Within GGA-PBEsol, a (112̄0)-oriented surface of CuPt-ordered Ga₀.₅Al₀.₅As (10.0 Å thick film) is found to have an electron affinity of 4.46 eV.
Within GGA-PBE, a (100)-oriented surface of Al₂NP (space group P4̄m2, No. 115) (8.9 Å thick film) is found to have an electron affinity of 4.11 eV.
A freestanding sheet of Hf₂ZrS₄Se₂ (space group C2/m, No. 12) (1-layer slab) was studied in HSE06@PBE, where its electron affinity equals 4.68 eV.
Within GGA-PBEsol, a (100) slab of ordered In₀.₅Ga₀.₅As (~12 Å thick ({11-20} of the parent hexagonal lattice), outermost As replaced by Sb) is found to have an electron affinity of 3.97 eV.
A (001) slab of calcium chloride (approximately 10 Å thick) was studied in HSE06@PBE, where its electron affinity equals 1.41 eV.
Within GGA-PBEsol, the (100) surface of tetragonal SrHfO3 (space group I4/mcm) (11.6 Å film) is found to have an electron affinity of 1.87 eV.
Within GGA-PBEsol, the (11-20) surface of Mg3ZnSe4 (space group R-3m) (9.6 Å film) is found to have an electron affinity of 4.17 eV.
Within HSEsol, a freestanding sheet of scandium(III) telluride is found to have an electron affinity of 4.55 eV.
Within LDA, a freestanding sheet of β-gallium selenide (space group P6₃/mmc, No. 194) (3-layer stack) is found to have an electron affinity of 4.30 eV. In the lab, GaSe (phase not stated) shows an electron affinity of 3.35 eV.
A (110)-oriented surface of sphalerite (zinc sulfide) (3.8 Å thick film) was studied in HSE06@PBE, where its electron affinity equals 2.92 eV. Measurements on the (110) surface of ZnS (F-43m) find an electron affinity of 3.8 eV ((110) face, photoemission ionisation energy minus band gap).
A sheet of 4H-SnS2 (space group P63mc) (1 layer) was studied in HSE06@PBE, where its electron affinity equals 4.94 eV. In the lab, SnS2 (P-3m1) shows an electron affinity of 4.16 eV (single crystal, 300 K, slight surface contamination, possible band bending, XPS and IPES).
Within GGA-PBEsol, the (010) surface of SnS (space group Pnma) (8.0 Å film) is found to have an electron affinity of 4.06 eV. Measurements on SnS (Pnma) find an electron affinity of 3.65 eV (single crystal, 300 K, XPS and IPES).
The (11-20) surface of Li2ClBr (space group P3m1) (4.0 Å film) was studied in GGA-PBE, where its electron affinity equals 1.92 eV.
Within GGA-PBEsol, a (101̄0)-oriented surface of wurtzite mercury telluride (space group P6₃mc, No. 186) (12.0 Å thick film) is found to have an electron affinity of 4.46 eV. As measured, HgTe (F-43m) has an electron affinity of 5.5 eV.
The (11-20) surface of InGa2Al2As5 (space group R3m) (4.1 Å film) was studied in GGA-PBE, where its electron affinity equals 3.64 eV.
Within PBE0@PBE, a (010)-oriented surface of tantalum pentoxide (space group Cmmm, No. 65) (12.9 Å thick film) is found to have an electron affinity of 3.70 eV. When Ta2O5 (phase not stated) is measured, the electron affinity is 3.3 eV.
A (110)-oriented surface of cubic aluminum nitride (space group F4̄3m, No. 216) (10.8 Å thick film) was studied in HSE06@PBE, where its electron affinity equals 2.59 eV. In the lab, AlN (wurtzite, P63mc) shows an electron affinity of 1.9 eV (298 K).
Within PBE+D3(BJ), a freestanding sheet of Pt₃SSe₅ (space group Cm, No. 8) (1-layer slab) (remark: doubtful) is found to have an electron affinity of 4.46 eV.
Within LDA, the (100) surface of Ti2CO2 (space group I-4m2) (9.8 Å film) is found to have an electron affinity of 4.50 eV.
Within r²SCAN, a (100)-oriented surface of ordered Si₁.₅Ge₀.₅C (space group Imm2, No. 44) (9.7 Å thick film) is found to have an electron affinity of 4.78 eV.
Within GGA-PBEsol, a (112̄0)-oriented surface of ordered Si₀.₅Ge₀.₅ (space group R3̄m, No. 166) (7.9 Å slab, dangling bonds saturated with H) is found to have an electron affinity of 3.55 eV.
Within HSE06@PBE, a (111)-oriented surface of cesium hexachlorogermanate (space group Fm3̄m, No. 225) (11.4 Å thick film) is found to have an electron affinity of 3.93 eV.
Within GGA-PBE, a (100)-oriented surface of Ruddlesden-Popper rubidium tetrachlorocadmate (7.8 Å thick film) is found to have an electron affinity of 2.84 eV.
Within LAK, the (110) surface of AlSb (space group F-43m) (10.9 Å film) is found to have an electron affinity of 4.13 eV. Experimentally, the (110) surface of AlSb (F-43m) has an electron affinity of 3.65 eV (single crystal, (110) face, photoelectric threshold minus gap).
A (010) slab of BaSnS₂ (t ≈ 12 Å, outermost Ba atoms replaced with Pb) was studied in GGA-PBE, where its electron affinity equals 3.10 eV.
A (001)-oriented surface of sodium thioarsenate (space group I4̄3m, No. 217) (7.0 Å thick film) was studied in GGA-PBEsol, where its electron affinity equals 4.06 eV.
A freestanding sheet of cadmium chloride (space group R3̄m, No. 166) (1-layer slab) was studied in PBEsol+D3(BJ), where its electron affinity equals 4.13 eV.
Within WC, the (010) surface of Ge2N2O (space group Cmc21) (8.8 Å film) is found to have an electron affinity of 5.03 eV.
Within LDA, a freestanding sheet of antimony selenide (space group Pnma, No. 62) (1-layer slab) is found to have an electron affinity of 4.70 eV. Experiment gives Sb2Se3 (Pnma) an electron affinity of 4.15 eV.
Within r²SCAN, a (010)-oriented surface of ordered Mg₀.₂Cd₀.₄Zn₀.₄Te (space group Imm2, No. 44) (8.9 Å thick film) is found to have an electron affinity of 3.40 eV.
Within GGA-PBE, a (112̄0)-oriented surface of ordered AlP₀.₂₅As₀.₅Sb₀.₂₅ (space group P3m1, No. 156) (6.1 Å thick film) is found to have an electron affinity of 4.49 eV.
Within HSE06@PBE, a freestanding sheet of ordered In₀.₅Ga₀.₅Se (space group R3m, No. 160) (4-layer stack) (remark: doubtful) is found to have an electron affinity of 4.74 eV.